compound; space group; system; theory; remark; calculated band gap [eV]; experiment
tetragonal titanium(IV) sulfide; P4₂/nmc; -; HSE06; -; 0.7; TiS2 (C6, P-3m1): optical gap 0.7 eV (298 K, Ti1+xS2, x near 0)
monoclinic SnGeO₄; Cc; in the SnSiO₄ lattice; HSE06@PBE; -; 4.4; -
tetragonal W₂PtAl₅; P4/mmm; -; revTPSS; -; 0.0; -
monoclinic GeSi₂O₆; C2; +3% equibiaxial strain in (001), other strain components zero; PBEsol; -; 4.6; -
trigonal CaBe₂CS; P3m1; +3.6% equibiaxial strain in (0001), other strain components zero; PBE0@PBE; -; 3.0; -
monoclinic Sn₂PtS₃Se₃; Cm; (001) plane strained biaxially by +2.4%; HSE06@PBE; -; 1.3; -
3C-SiC; F-43m; +0.75% uniaxial strain along [110]; GW (G₀W₀@PBEsol); -; 2.2; unstrained SiC (3C, F-43m): band gap 2.36 eV (300 K)
trigonal Sn₃SiSe₈; P3̄m1; (0001) plane strained biaxially by -2.25%; PBE+D3(BJ); doubtful: the gap is so narrow that the bands may be crossed or inverted; 0.1; -
tetragonal In₅As₃Sb₂; I4̄m2; (001) plane strained biaxially by -1.6%; PBE; -; 0.0; InAs0.6Sb0.4 (random alloy without CuPt ordering, F-43m): band gap 0.12 eV (film, 13 K, photoluminescence)
rutile SnO2; P42/mnm; -; GW (G₀W₀@PBE); -; 2.3; band gap 3.6 eV (300 K, optical)
PbTiCl₃I₃; -; atomically thin sheet, -1.6% in-plane biaxial strain; HSEsol; -; 2.2; -
TaNb3O8; C2/m; at 15 GPa; r2SCAN; -; 0.0; -
InGa₅Te₆; -; atomically thin sheet, -2.4% in-plane biaxial strain; LDA; -; 1.4; -
tetragonal scandium niobate; P4̄m2; at a pressure of 6 GPa; PBE0; -; 4.0; ScNbO4 (monoclinic wolframite-type, P2/c) at ambient pressure: band gap 4.8 eV (powder, UV-vis diffuse reflectance)
rhombohedral antimony(III) telluride; R3̄m; (0001) plane strained biaxially by +1%; HSE06; doubtful: the step to a band edge, which was taken from another method's bands, may not hold here; 0.0; unstrained Sb2Te3 (R-3m): band gap 0.3 eV (300 K)
cubic PZO; Pm3̄m; -; LDA; -; 2.3; -
orthorhombic TiNbAl₂; Pmmm; in the TiWAl₂ lattice; TPSS; -; 0.0; -
hexagonal TaWSe₂Te₂; P6̄m2; (0001) plane strained biaxially by -0.75%; PBE+D3(BJ); -; 0.0; -
γ-molybdenum monocarbide; -; uniaxial strain ε = +0.5% along [0001]; r2SCAN; -; 0.0; unstrained MoC (phase not stated): band gap 0 eV (a metal, no gap)
ZrReS4; P-6m2; -1% biaxial strain in the (0001) plane; vdW-DF; -; 0.0; -
LaGdO2Se; P3m1; on the lattice of LaGdO2S; HSE06; -; 3.6; -
Mg6ZnS7; R-3m; -2% uniaxial strain along [0001]; r2SCAN+D3(BJ); -; 2.4; -
cubic perovskite BTO; -; (001) plane strained biaxially by +2.4%; SCAN; -; 2.0; unstrained BaTiO3 (Pm-3m): band gap 3.41 eV (thermal gap from high-temperature equilibrium conductivity (above 600 C), conductivity minimum vs PO2)
WReS4; -; sheet, +0.5% biaxial strain in its plane; PBEsol; -; 0.0; -